Compound; Space group; Case; Theory; Remark; Result; expt.
TiMoS4; P-6m2; -; PBE+D3(BJ); without LO-TO splitting; maximum zone-center phonon frequency (no LO-TO splitting) 445 cm-1; -
monoclinic Al₄S₃Se₃; No. 10; -; LDA; -; theoretical E_g (direct) 0.507 eV; -
trigonal In₄Se₃S; No. 164; P-3m1 order with 17% unlike pairs; r2SCAN+D3(BJ); -; "hole effective mass m_h* harmonically averaged over directions 0.257 m_e; energy difference ΔE with respect to the P3m1 ordered configuration 0.019 meV/atom"; -
hexagonal Ge₃Si₃N₈; No. 174; +1.5% uniaxial strain along [1-100]; HSE; -; theoretical E_gap 4.58 eV; -
rhombohedral Zn₂PbGeO₆; No. 146; -; PET-OMAD-S (machine-learned potential); -; "Hill shear modulus 67.23 GPa; aggregate Young's modulus Y (VRH) 178.2 GPa; elastic stiffness constant C11 296.1 GPa; elastic stiffness constant C12 143.0 GPa; elastic stiffness constant C13 112.4 GPa; elastic stiffness constant C33 226.3 GPa"; -
monoclinic Y₂GeO₅; No. 15; +1.6% biaxial strain in the (001) plane; GGA-PBE; -; "lattice parameter a 15.17 Å; lattice parameter b 7.031 Å; unit-cell edge length c 10.50 Å; crystal density 4.633 g/cm^3; mean nearest-neighbour distance 1.940 Å; minimum distance from Ge to its nearest neighbors 1.766 Å"; "Y2GeO5 (C2/c): b = 6.829 Å (300 K, powder XRD, on the paper's own axes); unstrained Y2GeO5 (phase not stated): density = 4.83 g/cm³"
monoclinic Mn₄VO₈; No. 12; -; PBE+U; -; maximum local spin moment 4.580 Bohr magnetons; -
orthorhombic Hf₂Ti₂CN₃; No. 25; +3% biaxial strain in the (010) plane; PET-OMAD-S (machine-learned potential); -; "strain energy E_s 32.41 meV/atom; direction-averaged in-plane stress σ_ip (positive for tension) 15.09 GPa"; -
monoclinic Ni₂Cu₃Al₃; No. 12; -; GGA-PBEsol; -; mean atomic volume 12.2 Å³/atom; -
triclinic SbTiNbO₆; No. 2; +1% biaxial strain in the (001) plane, other dimensions held; r²SCAN; doubtful; m_e* 1.92 m_e; -
MoSeTe; P-3m1; -2.4% biaxial strain in the (0001) plane; PBE+D3(BJ); -; "strain energy E_s 15.84 meV/atom; direction-averaged in-plane stress σ_ip (positive for tension) -4.923 GPa"; -
NbAs; I41md; -; GGA-PBEsol; -; "lattice parameter a 3.440 Å; unit-cell edge length c 11.59 Å; crystal density 8.125 g/cm^3; mean nearest-neighbour distance 2.603 Å"; a = 3.454, c = 11.684 Å (tetragonal, powder, 300 K, synchrotron XRD), density = 7.93 g/cm³ (tetragonal)